Computed values

DFT (LDA) predicts that Bi2SSe2 in #160 has a mean electron effective mass of 0.17 electron masses.
DFT (PBEsol) gives Ge substituting for Sn (next to 4 Au and 2 Sb) in AuSn3Sb2 in I4/mmm (1 in 15) a density of states within about 0.4 eV of the Fermi level of 0.458 states/eV per atom.
DFT (LDA) gives the (001) surface of ZrIr in Cmcm (4.3 Å film) a work function of 3.63 eV.
DFT (r2SCAN) predicts that the (100) surface plane of Ti6RuFe in #139 (film thickness 8.5 Å) has a mean distance to the nearest neighbour of 2.549 Å, a distance between the film's outermost nuclei of 6.356 Å and a shortest distance between two atoms of 2.437 Å.
HISS gives LaMoO4 in #141 a net magnetic moment of 0.17 μB per atom.
hybrid DFT (HSE06) gives the (010) surface plane of YBiO4 in #15 (film thickness 16.6 Å) a computed smallest direct gap of 2.612 eV.
SevenNet-l3i5 (machine-learned potential) predicts that TlInF3 in #139 has a formation energy of -2.12 eV per atom.
r²SCAN+D3(BJ) predicts that the neutral Li interstitial (Li_i) in Ga5BAs6 in #8 (supercell size: 72 atoms, reference: pure elements) (remark: doubtful) has a formation energy of 0.08 eV.
hybrid DFT (HSE06) predicts that a neutral Ag-on-Ga antisite (5-fold site) in Sr2AgGa3Ge4 in P-4m2 (30-atom cell) has a density of states within about 0.4 eV of the Fermi level of 0.264 states/eV per atom.
HISS predicts that the (101) surface plane of VW4Si3 in #140 (film thickness 10.7 Å) has a density of states within about 0.2 eV of the Fermi level of 0.459 states/eV per atom.
SOGGA gives Cd substituting for Au in Ni2AuSn4 in R-3m (1 in 4) (remark: doubtful: it includes the strain energy of another functional's geometry) a substitution energy of 0.67 eV.
rVV10 predicts that an atomically thin sheet of ZrS2 in #166 (1-layer slab) has a hole mass (harmonic mean over directions) of 0.271 m_e.
hybrid DFT (HSE06) predicts that the (110) surface plane of Ba2SrGa in #123 (film thickness 14.5 Å) has a work function of 2.58 eV.
r²SCAN+SOC predicts that Na substituting for Sc in B1 ScSe (1 in 16) has a density of states within about 0.4 eV of the Fermi level of 0.571 states/eV per atom.
rVV10 predicts that Nb-site Bi (Bi_Nb) (site 2 of 2) in NbSe2 in #194 (1 in every 12 substituted) has a density of states within about 0.4 eV of the Fermi level of 0.604 states/eV per atom.
HSE12+SOC predicts that the (110) surface plane of TiWCr2N2 in #99 (film thickness 6.2 Å) has a density of states within about 0.2 eV of the Fermi level of 0.350 states/eV per atom.
HSE12s predicts that YSc2Ni3 in #123 has a density of states within about 0.2 eV of the Fermi level of 0.551 states/eV per atom.
OFR2 gives Hg-site Pb (Pb_Hg) in β-HgS in #216 (1 in every 16 substituted) a computed widest gap near the Fermi level of 0.346 eV and a computed gap between filled and empty levels of 0.346 eV. In the lab, HgS (F-43m) shows an optical gap of 0.54 eV (film, absorption edge from transmission and reflection).
mBEEF predicts that In-site Si (Si_In) in InAl4P5 in #8 (1 in every 5 substituted) (remark: doubtful: it includes the strain energy of another functional's geometry) has a substitution energy of 1.39 eV.
hybrid DFT (HSE06) gives an atomically thin sheet of SrGe2As2 in #166 (N = 2 layers) a computed band gap of 0.46 eV.
DFT (PBEsol) gives Se-site Al (Al_Se) (3-fold site) in Bi2Se3O10 in #15 (1 in every 6 substituted) a net spin moment of the cell of 1 μB and a largest spin moment on one atom of 0.231 μB.
DFT (r2SCAN) predicts that As-site Te (Te_As) in CaCuAs in #194 (1 in every 8 substituted) has a substitution energy of 0.86 eV.
optB88-vdW gives a neutral Ba-site vacancy (V_Ba) in BaCu4Se3 in #63 (supercell size: 32 atoms, reference: pure elements) (remark: doubtful: it includes the strain energy of another functional's geometry) a formation energy of 5.50 eV.
DFT (r2SCAN) gives Pd substituting for Rh in La2RhZn3 in Pmm2 (1 in 4) a lattice constant a of 3.926 Å, a lattice constant b of 4.498 Å, a lattice constant c of 7.665 Å, a mean distance from the doped site to its 3 nearest neighbours of 2.605 Å and a change in volume per atom of 0.203 %.
DFT (r2SCAN) predicts that Sr3Au6Zn3Al2Ga in F222 has a computed band gap of 0.00 eV.
MACE-MPA-0 (machine-learned potential) predicts that Mn2Co4AlSi in #12 has a volume of 11.4 Å³ per atom.
hybrid DFT (HSE06) predicts that shortite Na2Ca2C3O9 has a computed widest gap near the Fermi level of 6.566 eV and a computed gap between filled and empty levels of 6.566 eV. As measured, it has an optical gap of 6.05 eV (powder, UV cutoff edge in diffuse reflectance).
PET-OMat-S (machine-learned potential) predicts that the (10-10) surface of V2GaC in P63/mmc (7.5 Å film) has a surface energy of 2.76 J/m².
DFT (PBEsol) predicts that Nb substituting for Ta (next to 4 Mo and 4 W) in Ta4W3Mo in Pmmm (1 in 16) has a substitution energy of 0.12 eV.
WC gives Cu2TaNb3Sb6 in #42 (remark: doubtful: it includes the strain energy of another functional's geometry) an energy of mixing from CuNb2Sb3 and CuTa2Sb3 in the P-4m2 structure of -0.727 meV/atom.
HISS gives the (11-20) surface of Ir2BiO6 in P-31m (10.6 Å film) (remark: not the ground state) a largest spin moment on one atom of 0.927 μB.
DFT (PBEsol) gives Cu substituting for Fe (next to 3 Fe and 5 Si) in Fe11Si5 in Pm-3m (1 in 22) a density of states within about 0.4 eV of the Fermi level of 0.737 states/eV per atom, a spin polarisation near the Fermi level of 23.31 %, a net spin moment of the cell of 26.44 μB and a largest spin moment on one atom of 2.604 μB.